Simulation summary

Task: estimate the DFT-PBEsol result for CuAgPtNiAl4 (Pmmm).
Answer: Debye temperature from elastic wave velocities 366.6 K

Task: estimate the DFT (LDA) result for CoPtNi2Si4 (Amm2) (Amm2 order with 60% unlike pairs) (remark: doubtful: it includes the strain energy of another functional's geometry).
Answer: ΔE relative to the I4mm ordered structure (100% unlike pairs) 0.542 meV/atom

Task: estimate the MACE-MPA-0 (machine-learned potential) result for NiCo2PdGe4 (Pm).
Answer: K_0 133 GPa

Q: What does G0W0+BSE give for Al4GaN5 (I-4) (uniaxial [110] strain of +2%)?
A: The n_BSE(589 nm) is 2.258.

Q: What does r2SCAN+rVV10 give for Zr3HfO8 (P1) ((001) in-plane biaxial strain of -0.75%)?
A: The harmonic average of the effective mass of holes over crystal directions is 1.990 mₑ.

Task: estimate the DFT-PBEsol result for Ir3Cu5Rh (Imm2).
Answer: density of states within about 0.2 eV of the Fermi energy 1.103 states/eV per atom

Q: What does DFT (r2SCAN) give for Ca4Mg2As2BiSb (Cm) (uniaxial [001] strain of -0.5%)?
A: The a is 16.62 angstrom, the lattice parameter b is 4.435 angstrom, the cell length c is 7.687 angstrom, the calculated density is 4.043 g cm⁻³, the mean nearest-neighbour distance is 2.827 angstrom and the minimum first-shell coordination distance d_min of Bi is 2.939 angstrom.

Q: What does PET-MAD-S 1.6 (machine-learned potential) give for Chevrel-phase Mo3Te4?
A: The volume per atom is 26.3 Å³/atom.
As measured, Mo3Te4 (R-3) has a volume of 24.94 Å³/atom (293 K, diffraction).